Calculated properties

K2BaSnI6 (R3), at 1 GPa by SCAN0 -> computed smallest direct gap 4.494 eV
Ca2MgO3 (#164) by mBEEF -> computed smallest direct gap 5.217 eV
Cu2HgSiS4 (I-42m), at 2 GPa by LDA -> computed smallest direct gap 0.514 eV
C12H14N4O6Hg (#2) by evGW0@r2SCAN -> computed smallest direct gap 5.158 eV
Br4Rb2S (#139) by PBEsol -> computed smallest direct gap 1.887 eV
C18H24N2O4 (#2) by rVV10 -> computed smallest direct gap 0.984 eV
AuCl4Ga (#2), at the lattice parameters of HgGaCl4 by PBEsol+D3(BJ) -> computed smallest direct gap 2.253 eV
C4H6As10 (#14) by r2SCAN -> computed smallest direct gap 0.414 eV
Au5LaS4 (P-1) by HSE06 -> computed smallest direct gap 1.796 eV
Cl2CsHgNO3 (#194) by HSE12s -> computed smallest direct gap 5.287 eV [lab value: band gap 3.1 eV]
Ag2AlF6Na (#225), under 3 GPa pressure by PBEsol+D3(BJ) -> computed smallest direct gap 2.429 eV
Al5As4In2Sb3 (#160) by HSE06 -> computed smallest direct gap 0.311 eV
C10H8BrN3O2 (#11), (001) in-plane biaxial strain of +2%, no out-of-plane cell relaxation by EV93 -> computed smallest direct gap 2.568 eV
ordered CdS0.2Se0.2Te0.6 (#160), at the lattice parameters of Hg5SSeTe3 by GW (G₀W₀@r2SCAN) -> computed smallest direct gap 1.004 eV
ordered Mg2Zn0.5Hg0.5As2 (#156) by HSEsol -> computed smallest direct gap 0.699 eV, median energy of the optical transitions 3.730 eV
Al2GaN6Sc3 (#8), [001] axis strained uniaxially by +1.6% by HSE06 -> computed smallest direct gap 3.882 eV
Cd6S3Se4Sn (#8), at the lattice parameters of Pb6SnS3Se4 by HSE06 -> computed smallest direct gap 1.736 eV
La3CuSnSe7 (P63) by HSE06 -> computed smallest direct gap 2.318 eV
AgAsLi2S3Se (#8), under biaxial strain of -2.4% in the (100) plane by PBEsol -> computed smallest direct gap 1.281 eV
Cl2O2S (#43), under 4 GPa pressure by ωB97X -> computed smallest direct gap 11.18 eV
Pb3SeSnTe3 (#160) by HISS -> computed smallest direct gap 0.812 eV
ordered TiRhSb0.75As0.25 (#215) by AM05 -> computed smallest direct gap 0.733 eV
Br6Cs2HgPd (#139), -3% axial strain along [100] at fixed cross-section by HSE06 -> computed smallest direct gap 2.556 eV, energy relative to the unstrained cell 2.436 meV/atom, uniaxial stress, positive in tension -0.690 GPa
SnCl2F (I4/mmm), on the lattice of PbCl2F by B1WC -> computed smallest direct gap 3.135 eV
Cs2F6LiRh (#164), [11-20] axis strained uniaxially by -1% by PBEsol -> computed smallest direct gap 2.213 eV
wurtzite-derived orthorhombic N2SnZn (#33) by HSE06@PBE -> computed smallest direct gap 1.327 eV
MgZrTe2 (P63/mmc), at 0.5 GPa by LDA -> computed smallest direct gap 0.368 eV
Ta2Se5 (Pmmn) by DD-r2SCANH -> computed smallest direct gap 1.846 eV
MgAu2F12 (P-4m2) by HSE06@PBE -> computed smallest direct gap 3.585 eV
Al8AsN4P3 (#8), +2.25% axial strain along [010] at fixed cross-section by BLYP -> computed smallest direct gap 0.235 eV
Ga3BP2Sb2 (Cm) by HSE06 (remark: doubtful) -> computed smallest direct gap 0.356 eV
AlInN3Sc (#156), [0001] axis strained uniaxially by +1.2% by HSE06 -> computed smallest direct gap 1.934 eV